Simulation summary

compound & space group & case & functional & remark & result & measured \\
\hline
Cu$_3$AuZn & #15 & - & HSE06 & - & density of states within about 0.2 eV of the Fermi level 0.240 states/eV per atom & - \\
Fe$_4$IrCd$_5$ & #123 & - & MS-B86bl & - & theoretical band gap 0.00 eV & - \\
AgCo2SbTe4 & I-42m & - & PBEsol+DMFT & - & largest lasting moment of a d shell in the paramagnet 1.065 μB; largest instantaneous moment of a d shell 1.718 μB; mass enhancement of the quasiparticles 2.425 & - \\
Zr$_4$TaC$_5$ & #87 & - & BEEF-vdW & - & density of states within about 0.2 eV of the Fermi level 0.203 states/eV per atom & - \\
beryllium silicon nitride & #156 & - & PET-MAD-S 1.6 (machine-learned potential) & - & energy relative to the Pna21 order 166.7 meV/atom & - \\
LaOs$_2$Hg$_2$C & #123 & - & HSE06 & - & bulk modulus 172 GPa & - \\
indium & #139 & uniaxial strain ε = +2% along [001] & HSE06 & - & density of states within about 0.2 eV of the Fermi level 0.370 states/eV per atom; mean Fermi velocity 17.89 10⁵ m/s & - \\
Sr$_2$FePtO$_6$ & #148 & - & SevenNet-0 (machine-learned potential) & without LO-TO splitting & highest zone-center phonon frequency 658 cm⁻¹ & - \\
silver ferrite & #194 & AFM ↑↓↑↓ & PBEsol & - & theoretical band gap 0.00 eV & AgFeO2 (3-layer polytype, R-3m): optical gap = 1.82 eV (powder, diffuse reflectance) \\
Hf$_3$TaBi$_2$As$_2$ & #156 & using the Hf$_3$ZrBi$_2$As$_2$ cell parameters & HSE06 & - & density of states within about 0.2 eV of the Fermi level 0.298 states/eV per atom & - \\
Ta$_2$TiSi$_3$C$_6$ & #156 & (11-20) in-plane biaxial strain of +1% & r2SCAN & - & volume 12.2 Å³ per atom & - \\
W$_3$Pb & #223 & (111) in-plane biaxial strain of +0.5% & r2SCAN & - & density of states within about 0.2 eV of the Fermi level 0.571 states/eV per atom; energy relative to the unstrained cell 0.792 meV/atom; mean in-plane stress, positive in tension 1.445 GPa & - \\